Formula & Symmetry & System & Functional & Remark & Result & observed \\
\hline
Sc5AsSe5 & C2/m & (010) surface & r²SCAN & - & specific surface energy 0.49 J/m2 & - \\
ScWC2 & I41/amd & - & PBEsol with the coupling to phonons & - & electronic heat capacity coefficient γel 4.06 mJ/(mol K²) & - \\
C15 TaV2 & Fd-3m & - & r²SCAN & - & D_calc 10.50 g/cm3; E_compound − E_competing phases 15 meV atom⁻¹; cohesive energy 5.89 eV/atom; Fermi-level density of states 1.72 per eV per atom & - \\
Sc2GeCl2 & No. 166 & - & G0W0 from HSE06 with spin-orbit coupling & - & signed inversion gap at the G0W0 level (negative when bands are inverted) 1.21 eV; classification margin from one-shot GW 1.21 eV & - \\
AgAlGeO4 & No. 161 & - & r²SCAN & - & hydrostatic piezoelectric strain constant 1.2 pC/N; minimum principal converse piezoelectric coefficient d with the field along the polar axis -2.32 pC/N; largest shear component of the piezoelectric tensor dij 9.1 pC/N; highest piezoelectric coupling k² for thickness-shear vibration 5.4 % & - \\
Hf3GeO8 & No. 215 & - & r2SCAN+rVV10 & - & mean refractive index change per unit pressure -0.50 10⁻³ per GPa; highest photoelastic stress coefficient 1.18 per TPa; max. AOFM for longitudinal acoustic waves 0.15 10⁻¹⁵ s³/kg; Brillouin figure (n⁷p²/ρv)_max 6.1 10⁻⁹ m² s/kg & - \\
RbPO3 (rubidium metaphosphate) & No. 62 & - & HSE06 & - & magnetization M 0.00 μB per atom & - \\
Sb4S5 & No. 4 & - & r2SCAN, static, by perturbation theory & - & static SHG d_max (parallel polarizations) 51.78 pm/V; powder average of the second-order non-linear coefficient d at zero frequency 31.95 pm/V & - \\
SnV2O6 & No. 136 & - & HSE06 & - & calculated lowest direct bandgap 2.62 eV; calculated band gap with SOC 2.40 eV & - \\
NaAgO & No. 139 & - & HSE06 & - & mean atomic volume 17.4 Å^3/atom & volume = 17.43 Å³/atom (diffraction) \\
Ca4MgSn3 & No. 140 & - & r2SCAN+rVV10, for the best-conducting or the mean polarisation & above a zero of ε1 at 0.54 eV that is too damped to count & energy of the lowest-lying plasmon mode for the most conducting or the mean polarization 11.88 eV & - \\
(10-2)-oriented Sb3AsTe6 surface & No. 11 & - & r2SCAN+rVV10 & - & valence band maximum below the vacuum level 4.74 eV & - \\
SrCaCuO3 & No. 44 & - & r2SCAN+U & - & maximum magnetic moment on an individual atom 0.54 μ_B; saturation magnetization 0.00 T; E(lowest non-FM order) − E(FM) -179 meV per magnetic atom & - \\
AgCd2InS4 & No. 31 & temperature: 300 & HSE06 & - & phonon thermal conductivity along c at 300 K from Boltzmann transport calculations with the HSE06 hybrid functional 3.84 W/(m K) & - \\
Hf2Mn3Ir & R-3m & - & r²SCAN & the magnetic order is undecided & magnetization M 0.00 μB per atom & - \\
SrLaIr & No. 62 & - & r²SCAN & - & formation energy per atom -0.50 eV/atom & - \\
double perovskite Ba2ScNbO6 & No. 225 & temperature: 300, mass of: Nb, mass: 183.8 & Boltzmann equation in r2SCAN, with Nb's mass set to 183.8 & - & κl,avg (300 K, BTE, r2SCAN, mass of one element modified) 6.80 W/(m K); lattice thermal conductivity along the most conductive direction at 300 K (BTE, r2SCAN, atomic mass of one element changed) 6.80 W/(m K); κ_lat along the lowest-conductivity axis (T = 300 K, BTE, r²SCAN, mass of one atomic species changed) 6.80 W/(m K); κL,max/κL,min at 300 K (r²SCAN, BTE, mass of one element modified) 1.00; isotopically pure average lattice thermal conductivity at 300 K (r2SCAN, BTE, one element's mass changed) 6.83 W/(m K); mean phonon Γ/ω at 300 K (r2SCAN BTE, atomic mass of one species altered) 1.99 % & - \\
ordered Mg0.25Zn0.75Te & No. 121 & - & AMSET without the carriers' screening of phonons (r2SCAN's bands fitted to HSE06's, with spin-orbit coupling) & - & AMSET-calculated hole mobility μh at 900 K 16 cm²/Vs; peak thermoelectric power factor (PF) for holes calculated with AMSET at 900 K 16.1 μW/(cm K²); Seebeck coefficient calculated with AMSET at 900 K and a hole concentration of 10¹⁹ cm⁻³ 439 μV/K; peak p-type ZT at 900 K with an assumed lattice thermal conductivity 0.84; AMSET-calculated p-type mobility at 900 K along the axis with the second-highest mobility 15 cm²/Vs; Fröhlich scattering rate for holes in the pristine material at 900 K 162.6 per ps & - \\
SnSb2Te4 & No. 166 & - & vdW-DF3-opt2 & - & formation energy per atom -0.17 eV/atom & formation enthalpy = -140.4 kJ/mol, or -0.2079 eV/atom (298 K, EMF) \\
TiWB2 & No. 26 & spin-orbit: if heavy & the Boltzmann equation for a metal (r2SCAN, scaled by Ziman's formula, with PBEsol's spin-orbit correction) & - & phonon-limited resistivity at 77 K from the Ziman formula (r2SCAN, including any spin-orbit correction) 1.16 micro-ohm cm & - \\
Zr8O3N & No. 12 & - & r²SCAN & without scattering by electrons; metallic, and in good metals electrons carry most of the heat; the lattice part leaves out scattering by electrons, so may be too high & κL along a at 300 K (BTE, r2SCAN) 13.50 W/(m K); lattice thermal cond. κ_latt ∥ b (T = 300 K, r2SCAN, Boltzmann eq.) 16.57 W/(m K); lattice thermal conductivity along [001] at 300 K obtained by solving the BTE with r2SCAN force constants 15.34 W/(m K); isotopically pure average lattice thermal conductivity at 300 K (r2SCAN, BTE) 16.21 W/(m K); lattice contribution to the thermal conductivity at 300 K, maximized over direction (Boltzmann equation, r2SCAN functional) 16.57 W/(m K) & - \\
Nb2CP MAX phase & - & - & r²SCAN & - & rigidity modulus 148 GPa; Young's modulus of elasticity 366 GPa & - \\
CuSbAs2 & I-42d & - & r²SCAN & - & bulk modulus 67 GPa & - \\
Cu2CdSnTe3S & No. 8 & - & r²SCAN & - & lattice contribution to the thermal conductivity at 300 K, maximized over direction (Boltzmann equation, r2SCAN functional) 4.38 W/(m K) & - \\
Cu2BeSiTe4 & No. 121 & - & strained cells' levels (r2SCAN, without spin-orbit coupling) & - & hole deformation potential Ξh 2.0 eV & - \\
cubic potassium tantalum oxide & - & wavelength: 589 & HSE06 with independent particles, at 589 nm & - & sub-direct-gap refractive index at 589 nm calculated with the HSE06 hybrid functional 2.11; 589 nm birefringence with the HSE06 hybrid functional (if the photon energy is less than the direct gap) 0.000 & - \\
Zn2TeS & Cm & - & Pollmann-Büttner model on r2SCAN+rVV10, with the ions' screening & - & Eb (direct exciton, electronic + ionic screening) 0.0172 eV; direct exciton radius aX (lattice polarisation included) 41.2 angstrom & - \\
CdZnSn2As4 & No. 82 & - & HSE06 & - & calculated band-gap energy 0.51 eV & - \\
TbCu3Te3 & No. 148 & - & HSE06 & 4f levels left out & calculated band-gap energy 1.29 eV & - \\
Co3Al2Si & No. 123 & - & r²SCAN & - & bulk modulus 206 GPa & - \\
Ta6O & No. 12 & - & r²SCAN & - & formation energy per atom -0.62 eV/atom & - \\
TlY3O6 & No. 148 & - & r²SCAN & - & κL along a at 300 K (BTE, r2SCAN) 7.26 W/(m K); lattice thermal cond. κ_latt ∥ b (T = 300 K, r2SCAN, Boltzmann eq.) 7.26 W/(m K); lattice thermal conductivity along [001] at 300 K obtained by solving the BTE with r2SCAN force constants 6.65 W/(m K); r2SCAN BTE mean free path Λ50 at 50% thermal conductivity accumulation at 300 K 95.6 nm; isotopically pure average lattice thermal conductivity at 300 K (r2SCAN, BTE) 7.06 W/(m K); fractional four-phonon contribution to the inverse lifetime of heat-carrying phonons at 300 K from Boltzmann transport theory at the r2SCAN level 3.2 % & - \\